BEEF-vdW, with its ensemble's spread gives CaCl2-type CaBr2 [Pnnm] a formation energy from the elements of -2.12 eV/atom. When it is measured, the formation enthalpy is -161.3 kcal/mol.

vdW-DF2 gives antifluorite Mg₂Sn [Fm3̄m, No. 225] a formation energy from the elements of -0.20 eV/atom. In experiments on Mg2Sn (Fm-3m), the formation enthalpy is -76.57 kJ/mol, or -0.2645 eV/atom (antifluorite, 300 K).

BLYP predicts that dwornikite (NiSO₄·H₂O) has a formation energy from the elements of -1.06 eV/atom.

r2SCAN+D4 gives cubic GeTe [Fm3̄m, No. 225] a formation energy from the elements of -0.01 eV/atom. Experiment gives GeTe (R3m) a formation enthalpy of -7.8 kcal/mol (298 K).

vdW-DF2 predicts that chalcopyrite CuAlS₂ has a formation energy from the elements of -1.01 eV/atom.

GGA-PBEsol predicts that BGO (Bi₄Ge₃O₁₂) has a formation energy from the elements of -1.53 eV/atom.

revTPSS gives anglesite (PbSO₄) [Pnma, No. 62] a formation energy from the elements of -1.41 eV/atom. As measured, it has a formation enthalpy of -219.5 kcal/mol (single crystal, 298 K).

vdW-DF3-opt2 gives TmNi₂B₂C [I4/mmm, No. 139] a formation energy from the elements of -0.56 eV/atom.

optB88-vdW gives CsLu₇Se₁₁ (cesium lutetium selenide) [Cmce, No. 64] a formation energy from the elements of -1.87 eV/atom.

rev-vdW-DF2 predicts that Ba₃Gd₂P₄S₁₆ [Pbcn, No. 60] has a formation energy from the elements of -1.25 eV/atom.

MS2 gives cubic SrF₂ a formation energy from the elements of -3.92 eV/atom. When it is measured, the formation enthalpy is -1214.6 kJ/mol, or -4.1962 eV/atom (298 K).

GGA-PBEsol predicts that delta-Er₂S₃ has a formation energy from the elements of -2.12 eV/atom.

revPBE gives bismuthinite (Bi₂S₃) [Pnma, No. 62] (remark: it relaxed far from the starting structure) a formation energy from the elements of -0.32 eV/atom. Measurements on it find a formation enthalpy of -143.1 kJ/mol (bismuthinite).

vdW-DF2 predicts that Heusler Co₂MnSi has a formation energy from the elements of -0.25 eV/atom. In the lab, it shows a formation enthalpy of -169 kJ/mol (at 298 K, by direct synthesis calorimetry).

HSEsol gives baghdadite (Ca₃ZrSi₂O₉) a formation energy from the elements of -3.33 eV/atom.

optB88-vdW predicts that rock-salt NaCl [Fm-3m] has a formation energy from the elements of -2.08 eV/atom. In the lab, NaCl (Fm-3m) shows a formation enthalpy of -411.15 kJ/mol (298.15 K).

optB86b-vdW gives alpha-ThSi2-type LaSi2 [I41/amd] a formation energy from the elements of -0.68 eV/atom. When it is measured, the formation enthalpy is -44.4 kcal/mol, or -0.642 eV/atom (298 K).

rVV10 gives CdTe (cadmium telluride) a formation energy from the elements of -0.39 eV/atom. In the lab, CdTe (F-43m) shows a formation enthalpy of -92.5 kJ/mol (single crystal, 298 K).

HSE06+D3 gives Ni₄B₃ (nickel boride) [Pnma, No. 62] a formation energy from the elements of -0.30 eV/atom. Experiment gives Ni4B3 (Pnma) a formation enthalpy of -179.1 kJ/mol, or -0.2652 eV/atom (orthorhombic, 298 K).

revTPSS predicts that hexagonal YAlO₃ has a formation energy from the elements of -3.29 eV/atom. When YAlO3 (perovskite, Pnma) is measured, the formation enthalpy is -1813.4 kJ/mol (298 K).

r2SCAN meta-GGA gives TiAu₂ intermetallic [I4/mmm, No. 139] a formation energy from the elements of -0.49 eV/atom.

PET-MAD (a learned potential that was trained on r2SCAN), at its own relaxed structure and not DFT's gives AlI3 [P21/c] a formation energy from the elements of -0.77 eV/atom. Measurements on AlI3 (P21/c) find a formation enthalpy of -314.6 kJ/mol (298.15 K).

DFT-LDA predicts that TaPt₃ intermetallic [P2₁/m, No. 11] has a formation energy from the elements of -0.75 eV/atom.

r2SCANh predicts that La₄FeSb₂Se₁₀ [Pbcm, No. 57] has a formation energy from the elements of -1.56 eV/atom.

revPBE predicts that Heusler Ni2TiGa [Fm-3m] has a formation energy from the elements of -0.52 eV/atom. Experimentally, it has a formation enthalpy of -170 kJ/mol (298 K, direct reaction calorimetry).

r2SCAN meta-GGA predicts that Ti2Ag [I4/mmm] has a formation energy from the elements of -0.05 eV/atom. When it is measured, the formation enthalpy is -0.02384 eV/atom (powder, direct synthesis calorimetry).

revPBE gives Bi₂MnTe₄ (bismuth manganese telluride) [R3̄m, No. 166] (remark: it relaxed far from the starting structure) a formation energy from the elements of -0.23 eV/atom.

GGA-PBE gives rock salt SrSe [Fm3̄m, No. 225] a formation energy from the elements of -2.07 eV/atom. As measured, it has a formation enthalpy of -385.8 kJ/mol (298 K).

rev-vdW-DF2 gives Pb7O4(BO3)Br3 [C2/c] a formation energy from the elements of -1.39 eV/atom.

RPBE predicts that antiferroelectric KCN has a formation energy from the elements of -0.29 eV/atom. Experiment gives KCN (Fm-3m) a formation enthalpy of -113 kJ/mol (298 K).

rVV10 predicts that Ag₇PbP₃S₁₂ [P2₁/c, No. 14] has a formation energy from the elements of -0.23 eV/atom.

vdW-DF2 predicts that Pb4(BO3)2(SO4) [P21/c] has a formation energy from the elements of -1.84 eV/atom.